orthorhombic Ga<sub>3</sub>InTi<sub>2</sub>Dy in Fmm2, +5.4% shear, axes [001] and [010]
functional: PBEsol
average distance from each atom to its closest neighbor: 2.700 Å
shortest Ti–neighbor distance in the first coordination shell: 2.692 Å
maximum distance from Ti to its first-shell neighbors: 2.890 Å

monoclinic Zn<sub>3</sub>SeTe<sub>2</sub> in Cc
functional: PBEsol
hole effective mass m<sub>h</sub>* harmonically averaged over directions: 0.219 m_e

cubic SnPd<sub>3</sub> in Fm-3m
functional: PBEsol
density of states N(E) averaged over approximately E<sub>F</sub> ± 0.2 eV: 0.421 states/eV per atom
mean carrier speed at the Fermi energy: 8.280 10⁵ m/s

PbTi3O7 in P21/m, -3% uniaxial strain along [100], other dimensions held
functional: PBEsol
elastic strain energy: 8.329 meV atom⁻¹
uniaxial stress (+ tensile, − compressive): -7.394 GPa

cubic VCsN<sub>2</sub> in Fd-3m, ε_[110] = +1%, uniaxial
functional: HSE06
calculated band gap E<sub>g</sub>: 1.24 eV

YInPbCl6 in P312
functional: HSE06
calculated band gap E<sub>g</sub>: 4.69 eV

hexagonal Ga<sub>4</sub>TeSe<sub>3</sub> in P6<sub>3</sub>mc, ε_[1-100] = +0.5%, uniaxial
functional: rev-vdW-DF2
cell parameter a: 3.889 Å
lattice constant c: 32.36 Å
ρ: 5.058 g/cc
average distance from each atom to its closest neighbor: 2.494 Å
shortest Te–neighbor distance in the first coordination shell: 2.630 Å
maximum distance from Te to its first-shell neighbors: 2.632 Å

monoclinic PbAg<sub>2</sub>SiSe<sub>2</sub>Te<sub>2</sub> in C2
functional: r2SCAN
atomic volume: 28.4 Å3/atom

tetragonal NiMn<sub>2</sub>Ge in P4/mmm
functional: PBEsol+DMFT
largest long-lived d-shell local moment in the paramagnetic state: 2.472 Bohr magnetons
highest instantaneous on-site magnetic moment of the d electrons: 2.938 Bohr magnetons

tetragonal SnZn<sub>2</sub>SiSb<sub>4</sub> in I-4
functional: r2SCAN
remark: doubtful
electron effective mass m*: 0.04 m_e

monoclinic LaInGe<sub>2</sub>O<sub>7</sub> in C2/m
functional: r2SCAN
calculated smallest valence-to-conduction band gap at the same k-point: 3.482 eV

stannic sulfide, nanosheet
functional: PBEsol
electron affinity χ: 5.20 eV

triclinic C<sub>12</sub>H<sub>10</sub>Cl<sub>2</sub>HgN<sub>2</sub>O<sub>4</sub> in P-1, -1.5% equibiaxial strain in (001)
functional: HSE06+D3
maximum distance from Hg to its first-shell neighbors: 2.922 Å

Zr4SnTe10 in C2/m
functional: r2SCAN+D3(BJ)
heat of formation: -0.86 eV per atom

SrCaSe4 in C2/m
functional: TASK
density of states N(E) averaged over approximately E<sub>F</sub> ± 0.2 eV: 0.411 states/eV per atom

NaSO4 in P-1
functional: PBEsol
median energy of optical excitations: 11.08 eV

AlB2-type NbB2 in P6/mmm
functional: optB88-vdW
Debye temperature from elastic wave velocities: 836.0 K
experimental value: Debye temperature = 846 K (polycrystal, calorimetric, low-temperature specific heat)

orthorhombic Ga<sub>2</sub>Pb<sub>2</sub>O<sub>5</sub> in Immm
functional: r2SCAN
heat of formation: -1.37 eV per atom

rhombohedral TiSrH<sub>4</sub> in R-3m, under 8 GPa
functional: PBEsol
density of states N(E) averaged over approximately E<sub>F</sub> ± 0.2 eV: 0.329 states/eV per atom

trigonal Cd<sub>8</sub>NbMn<sub>3</sub> in P3m1, under 10 GPa
functional: PBEsol
atomic volume: 17.3 Å3/atom

trigonal B<sub>6</sub>P<sub>2</sub>AsSb<sub>3</sub> in P3m1
functional: SevenNet-l3i5 (machine-learned potential)
bulk modulus: 121 GPa

Cl4 Mn1 Sr1 in P2/m, lattice fixed to that of CaMnCl4
functional: LDA
magnetic moment: 0.83 μB per atom

monoclinic ZrCrN<sub>2</sub> in C2/m, collinear up-up-down state
functional: HSE06
maximum atom-resolved spin moment: 2.583 Bohr magnetons

CoSb2-type iridium dinitride, ε_[010] = +1%, uniaxial
functional: PET-OMat-S (machine-learned potential)
elastic strain energy: 2.307 meV atom⁻¹
uniaxial stress (+ tensile, − compressive): 7.939 GPa

orthorhombic Ni<sub>2</sub>W<sub>3</sub>Ta in Cmmm
functional: r2SCAN
ρ: 16.34 g/cc
average distance from each atom to its closest neighbor: 2.566 Å
cell parameter a: 3.334 Å
b-axis length: 4.224 Å
lattice constant c: 12.27 Å
⟨d<sub>NN</sub>⟩ (Ni site, 14-fold coordination): 2.796 Å

orthorhombic C<sub>2</sub>H<sub>3</sub>N<sub>5</sub>O<sub>2</sub> in P2<sub>1</sub>2<sub>1</sub>2<sub>1</sub>
functional: HISS
calculated smallest valence-to-conduction band gap at the same k-point: 5.594 eV

beta-Y<sub>2</sub>NCl<sub>3</sub>, ε_[010] = +2.4%, uniaxial
functional: r2SCAN
atomic volume: 23.1 Å3/atom
experimental value: unstrained Y2NCl3 (C2/m): volume = 21.86 Å³/atom (diffraction)

hexagonal Li<sub>2</sub>BaSi in P6<sub>3</sub>/mmc
functional: HSE06
density of states N(E) averaged over approximately E<sub>F</sub> ± 0.2 eV: 0.124 states/eV per atom

tetragonal AlIn<sub>4</sub>P<sub>3</sub>Sb<sub>2</sub> in I-4m2
functional: vdW-DF2
minimum optical phonon frequency ω<sub>min</sub> at the Γ point (imaginary modes negative): 34.02 1/cm

SrCuH4 in I4/mcm
functional: SevenNet-0 (machine-learned potential)
heat of formation: -0.13 eV per atom

tetragonal gadolinium copper oxide in I4/mmm
functional: N12
magnetic moment: 2.00 μB per atom

Hf3TiFe8 in R3m, +1.5% biaxial strain in the (10-10) plane
functional: PBEsol+DMFT
largest long-lived d-shell local moment in the paramagnetic state: 0.836 Bohr magnetons
highest instantaneous on-site magnetic moment of the d electrons: 1.968 Bohr magnetons
quasiparticle mass enhancement factor m*/m<sub>b</sub>: 1.940